KWO(P2O7) (P21/c): theory against experiment

Volume: expt.: 14.34 Å³/atom (293 K, diffraction) | calculated: r2SCAN+U 14.45 Å³/atom